HSE06 gives ZrO₂ [P4/nmm] a calculated least direct gap of 4.27 eV and a calculated band gap with spin-orbit coupling of 4.11 eV. As measured, ZrO2 (monoclinic, P21/c) has a smallest direct gap of 5.3 eV (electron energy loss spectroscopy). As measured, ZrO2 (phase not stated) has a band gap of 5.8 eV.
r²SCAN+U+rVV10 gives CrMoF₇ [Cmcm] a density of 3.57 g/cm³ and an energy above competing phases of 146 meV/atom.
r²SCAN+U gives Al4Mo6O15 [R-3c] a largest atomic moment of 1.69 μB, a magnetisation of 0.00 T and a lead of parallel spins over the best other order of -404 meV per magnetic atom.
r²SCAN gives Ca₄SnO₅ [Pmm2] a density of 3.96 g/cm³, an energy above competing phases of 69 meV/atom, a cohesive energy of 5.40 eV/atom and a states at Fermi level of 0.02 per eV per atom.
r²SCAN+U gives inverse trirutile Cr₂WO₆ a shear modulus of 115 GPa and a Young's modulus of 296 GPa.
r²SCAN+rVV10 gives MgGaAt₅ [I4̄] a volume of 40.4 Å³/atom.
r²SCAN+rVV10 gives SnIr2O7 [P21/c] a formation energy of -1.10 eV/atom.
r²SCAN predicts that Cr5B2 [Cmmm] has a density of 6.60 g/cm³, an energy above competing phases of 56 meV/atom, a cohesive energy of 4.45 eV/atom and a states at Fermi level of 0.41 per eV per atom.
r²SCAN+rVV10 predicts that a (101̄2)-oriented surface of Sc₂CrCo₃ [P6₃/mmc] has a work function of 3.54 eV.
r²SCAN+U gives orthorhombic La₂TiO₅ a formation energy of -3.72 eV/atom.
r²SCAN predicts that SrMgGe2 [Pnma] has a volume of 24.0 Å³/atom.
r²SCAN+rVV10 predicts that a (1 0 3)-oriented surface of FeS₂ [I4̄2d] has a work function of 5.93 eV.
r²SCAN predicts that Mn₂Ni [Immm] has a net magnetic moment of 0.00 μB/atom.
r²SCAN+rVV10 gives Al(NO₃)₂F [P4₁] a density of 2.31 g/cm³, an energy above competing phases of 14 meV/atom and a cohesive energy of 4.35 eV/atom.
r²SCAN gives Chevrel phase InMo₆Se₈ [R3̄] a density of 6.74 g/cm³, an energy above competing phases of 32 meV/atom, a cohesive energy of 4.34 eV/atom and a states at Fermi level of 0.63 per eV per atom.
r²SCAN gives La₈Fe₄Ti₄As₃N₁₂S [P4mm] a net magnetic moment of 0.00 μB/atom.
r²SCAN+U predicts that Zn₃RuO₅ [Pmma] has a density of 6.18 g/cm³ and an energy above competing phases of 36 meV/atom.
r²SCAN predicts that RuSbO₄ [I4₁md] has a density of 7.04 g/cm³, an energy above competing phases of -8 meV/atom and a cohesive energy of 4.72 eV/atom.
r²SCAN predicts that MgAl₂O₄ [C222₁] has a density of 2.74 g/cm³ and a cohesive energy of 6.02 eV/atom. In experiments on MgAl2O4 (Fd-3m), the cohesive energy is 6.101 eV per atom. In experiments on MgAl2O4 (spinel, Fd-3m), the density is 3.6 g/cm³ (298 K).
r²SCAN+U+rVV10 predicts that NiRuCl₆ [R3] has a shear modulus of 13 GPa and a Young's modulus of 33 GPa.
GGA-PBEsol predicts that NaCa₃Mn₈Si₈ [P4/mmm] has a formation energy of -0.31 eV/atom.
r²SCAN predicts that CaSeO₄ [Cmce] has a net magnetic moment of 0.00 μB/atom.
r²SCAN+rVV10 gives BeGe₂P₂ [P2₁] a density of 3.91 g/cm³, an energy above competing phases of 40 meV/atom and a cohesive energy of 4.05 eV/atom.
r²SCAN gives Hg₆Ti₂VS₆ [R3̄] a volume of 22.7 Å³/atom.